Computed values

Ti2Al2C (P-3m1), (0001) surface by PET-MAD, on structures that it relaxed and DFT didn't (remark: on (0001), nearest to Al) -> dissociative adsorption barrier of gas-phase H2 (MLIP, on MLIP-relaxed structures) 0.71 eV, energy of the H2 dissociation transition state, optimised and evaluated with a machine-learned interatomic potential 0.71 eV
Mg3Si2B14 (Pm, monoclinic) by r2SCAN+rVV10 -> calculated electronic band gap 0.24 eV
CdBeSe2 (I-42d) by HSE06 with spin-orbit coupling where it matters, averaged at 300 K, over all directions -> direction-averaged hole mass from HSE06 0.67 mₑ
Pd3Zn10 (I-42m) by r²SCAN -> E_f -0.33 eV atom⁻¹
Y3NbO7 (Imma, orthorhombic) by HSE -> calculated electronic band gap 4.20 eV
La5O2NS4 (C2/m, monoclinic) by r²SCAN -> shear modulus 40 GPa, Young's modulus (Y) 103 GPa
CoGa3 (P4_2/mnm, tetragonal) by r2SCAN+rVV10 -> shear modulus 73 GPa, Young's modulus (Y) 182 GPa
Ag2Nb2MoO8F2 (Aem2, orthorhombic) by r2SCAN+rVV10 -> mean atomic volume 12.2 Å^3/atom
Nb3Ru (Fm-3m, cubic) by BEEF-vdW -> E_f -0.21 eV atom⁻¹
KBF4 (P2_13, cubic) by r²SCAN -> mean atomic volume 13.7 Å^3/atom; vs experiment: KBF4 (Pnma): volume = 13.97 Å³/atom (diffraction)
NbTe4 (P4/mcc), (210) surface by r2SCAN+rVV10 -> γ_surf 0.31 J m⁻²
MgSnF6 (R-3, rhombohedral) by r²SCAN -> bulk elastic modulus 22 GPa
NaCu3Pd4O12 (Im-3, cubic) by r²SCAN -> magnetic moment 0.00 Bohr magnetons per atom
VW (Fd-3m) by r²SCAN -> E_f -0.08 eV atom⁻¹
Ni3Pt7 (C2/m, monoclinic) by r²SCAN -> magnetic moment 0.49 Bohr magnetons per atom
Y2Si2O7 (P2_1/m, monoclinic) by r2SCAN+rVV10 -> mean atomic volume 12.7 Å^3/atom; vs experiment: volume = 12.79 Å³/atom (diffraction)